Computed values

PBEsol run on CdZn7O8 in P3m1, La substituting for Cd, 1 in 4 finished: calculated occupied-unoccupied gap = 0.000 eV
LDA run on Ti3AlC in Cmcm, #63, neutral Al vacancy (V_Al), supercell of 30 atoms finished: average DOS within approximately ±0.4 eV of the Fermi level = 0.795 states/eV per atom
r2SCAN run on WRh5 in Amm2, #38, neutral Rh vacancy (V_Rh) (site 5 of 5), supercell of 36 atoms finished: average outward movement of the atoms coordinating the defect site = -0.021 Å, maximum atomic displacement in the host lattice = 0.046 Å
r2SCAN+SOC run on Ta4Al5 in I4/mmm, neutral H interstitial, 27-atom cell finished: average DOS within approximately ±0.4 eV of the Fermi level = 0.372 states/eV per atom
PBEsol+DMFT run on Ba2ZrRuO6 in Fm-3m, #225 finished: largest persistent d-electron local moment in the paramagnet = 1.687 μ_B, largest equal-time local magnetic moment of any d shell = 2.050 μ_B
PBEsol run on monazite-type lead(II) selenate, (0 0 1) surface, 3.5 Å thick finished: surface formation energy = 0.25 J m-2
HSE06 run on Cu3Si2 in R-3m, #166, (10-11) surface, 9.3 Å thick finished: average DOS within approximately ±0.2 eV of the Fermi level = 0.234 states/eV per atom
r2SCAN-L run on ScSeS in P-1, #2 (remark: doubtful: it includes the strain energy of another functional's geometry) finished: E_form = -1.65 eV/atom
PBE0 run on CdZn3S2Te2 in P3m1, #156 finished: calculated largest spacing between adjacent energy levels near the Fermi level = 1.969 eV, calculated occupied-unoccupied gap = 1.969 eV
LDA run on Hf6MnSn2 in P-62m, #189, Bi substituting for Sn (Bi_Sn), 1 out of 6 finished: average DOS within approximately ±0.4 eV of the Fermi level = 0.917 states/eV per atom
rVV10 run on Ca2ZrO4 in Pbam, #55 finished: calculated band-gap energy = 3.81 eV
LDA run on CaIrSn in P4/nmm, (100) surface, 11.0 Å film (remark: doubtful: it includes the strain energy of another functional's geometry) finished: surface formation energy = 1.24 J m-2
r2SCAN+D3(BJ) run on TaNb2MoS8 in Pmm2, #25, neutral S vacancy (V_S) (site 1 of 4), 24-atom supercell, referenced to the pure elements finished: formation energy E_f = 3.31 eV
LDA run on W3B in Cmcm, #63 finished: average DOS within approximately ±0.4 eV of the Fermi level = 0.539 states/eV per atom
optPBE-vdW run on TiCo2Al in P4/mmm, #123 finished: average DOS within approximately ±0.4 eV of the Fermi level = 0.696 states/eV per atom, spin polarization P close to the Fermi level = 20.96 %, max. atomic spin moment m_s = 0.475 μ_B; vs experiment: TiCo2Al (Fm-3m): ordered moment 0.35 μB (for Co)
r2SCAN run on ScHfIrRh in F-43m, #216, Ag substituting for Rh (Ag_Rh), 1 out of 8 finished: substitution energy = 1.75 eV
HSE12 run on Rb9BaCu2Sb4 in P1, #1, middle pair (remark: doubtful: it includes the strain energy of another functional's geometry) finished: pair binding energy (negative = bound) = -0.934 eV
HSE06 run on RuSbS in P21, #4 finished: calculated band-gap energy = 1.69 eV
HSE06 run on TiNi3Al4 in I4/mmm, #139, (1 0 0) surface, 3.9 Å thick finished: average DOS within approximately ±0.2 eV of the Fermi level = 0.353 states/eV per atom, spin polarization P close to the Fermi level = 13.88 %, max. atomic spin moment m_s = 1.189 μ_B
PBEsol run on Ga2Si2O7 in C2/m, #12 finished: bulk elastic modulus = 184 GPa
r2SCAN run on Pd3NiGe4 in Pm, #6 finished: average DOS within approximately ±0.4 eV of the Fermi level = 0.298 states/eV per atom
PBEsol run on CdSnAsSb in Cc, #9, (0 1 0) surface, 13.4 Å thick finished: calculated band-gap energy = 0.38 eV
PBEsol run on AgCuHgSiSe4 in I-4, #82, Cd substituting for Hg (Cd_Hg), 1 out of 4 finished: substitution energy = -0.68 eV
HISS+SOC run on Ge5Si11 in P3m1, #156 finished: calculated largest spacing between adjacent energy levels near the Fermi level = 1.010 eV, calculated occupied-unoccupied gap = 1.010 eV